Computed values

Task: estimate the DFT-PBEsol result for MgCr2O5 (space group Cmcm, no. 63).
Answer: DOS near EF (about ±0.4 eV) 0.339 states/eV per atom, spin polarisation near the Fermi level 91.00 % and maximum spin magnetic moment on a single atom 1.917 Bohr magnetons

Task: estimate the HISS+SOC result for Al2TaNbO8 (space group Immm).
Answer: calculated minimum direct energy gap 4.093 eV

Task: estimate the r2SCAN+D3(BJ) result for CdSe (space group P3221, no. 154).
Answer: E_f -0.7 eV per atom
In the lab, CdSe (α, P63mc) shows a formation enthalpy of -136.4 kJ/mol (298.15 K, emf).

Q: What does PET-OMat-S (machine-learned potential) give for Fe2Pt3Ni (space group C2/m, no. 12) (remark: without LO-TO splitting)?
A: The highest Γ-point phonon frequency is 255 cm⁻¹.

Task: estimate the HISS result for SnPbGeCSi8 (space group P1, no. 1).
Answer: volume 20 A^3/atom

Q: What does DFT (r2SCAN) give for HfSi (space group Cmcm, no. 63)?
A: The compression modulus is 163 GPa.

Task: estimate the DFT (r2SCAN) result for Zr6C2B (space group P-31m, no. 162).
Answer: volumetric mass density 5.987 g/cm^3, average nearest-neighbor distance ⟨dNN⟩ 2.312 angstrom, cell parameter a 5.827 angstrom, c-axis lattice parameter 5.492 angstrom and mean B-site bond distance (CN = 6) 2.368 angstrom

Task: estimate the hybrid DFT (HSE06) result for Ba2AuSb (space group P4/mmm, no. 123) (remark: doubtful: it includes the strain energy of another functional's geometry).
Answer: E_f -0.9 eV per atom

Task: estimate the hybrid DFT (HSE06) result for PtCu (space group P63/mmc, no. 194).
Answer: DOS near EF (about ±0.4 eV) 0.297 states/eV per atom

Task: estimate the DFT (r2SCAN) result for Cd2SeS (space group P-4m2, no. 115) ((3+3) SL).
Answer: volumetric mass density 5.151 g/cm^3, average nearest-neighbor distance ⟨dNN⟩ 2.593 angstrom, cell parameter a 4.252 angstrom, c-axis lattice parameter 17.97 angstrom, S–neighbour distance averaged over the 4 closest atoms 2.557 angstrom and Se–neighbour distance averaged over the 4 closest atoms 2.645 angstrom

Q: What does r2SCAN+rVV10 give for GeSnS3Te (space group P3m1, no. 156)?
A: The DOS near EF (about ±0.2 eV) is 0.267 states/eV per atom.

Q: What does OFR2 give for WMo3N4 (space group Cmm2, no. 35)?
A: The volume is 10 A^3/atom.

Task: estimate the hybrid DFT (HSE06) result for cubic CsO4Cl (space group F-43m).
Answer: volume 21 A^3/atom
Experiment gives it a volume of 21.01 Å³/atom (diffraction).

Q: What does PET-OMat-S (machine-learned potential) give for Zr2Pd2AlSb (space group I-42d)?
A: The volume is 21 A^3/atom.

Q: What does r2SCAN+D3(BJ) give for Sc3NbO (space group Pm-3m, no. 221)?
A: The DOS near EF (about ±0.2 eV) is 1.154 states/eV per atom.

Q: What does DFT-PBEsol give for LaOsSi3 (space group I4mm, no. 107)?
A: The E_f is -0.7 eV per atom.

Q: What does PET-OMAD-S (machine-learned potential) give for AlB3P2Sb2 (space group Cmm2, no. 35)?
A: The compression modulus is 102 GPa.

Task: estimate the DFT-PBEsol result for Ba2PbSnO6 (space group C2/m, no. 12).
Answer: compression modulus 128 GPa

Q: What does optB88-vdW give for B4N2PAs (space group R3m, no. 160) (ε_[0001] = -1%, uniaxial)?
A: The calculated minimum direct energy gap is 0.883 eV.

Task: estimate the PET-OMAD-S (machine-learned potential) result for BaSnN2 (space group I-42d, no. 122).
Answer: Voigt–Reuss–Hill shear modulus 29.59 GPa, VRH Young's modulus 79.34 GPa, elastic modulus C11 191.7 GPa, elastic modulus C12 60.79 GPa, elastic modulus C13 59.95 GPa and elastic modulus C33 78.62 GPa

Task: estimate the SevenNet-l3i5 (machine-learned potential) result for Hf2TiZr6Ag3 (space group Cmmm) (+1.5% biaxial strain in the (001) plane).
Answer: volume 21 A^3/atom

Q: What does DFT-PBEsol give for Cs2KSc3Te6 (space group C2/m, no. 12)?
A: The calculated minimum direct energy gap is 1.243 eV.

Q: What does SevenNet-l3i5 (machine-learned potential) give for Cs2N3I (space group P4/mbm, no. 127)?
A: The volume is 32 A^3/atom.

Task: estimate the MACE-MPA-0 (machine-learned potential) result for AgCuNiSnTe4 (space group I-4, no. 82).
Answer: Voigt–Reuss–Hill shear modulus 13.52 GPa, VRH Young's modulus 36.93 GPa, elastic modulus C11 56.18 GPa, elastic modulus C12 40.85 GPa, elastic modulus C13 40.12 GPa and elastic modulus C33 58.00 GPa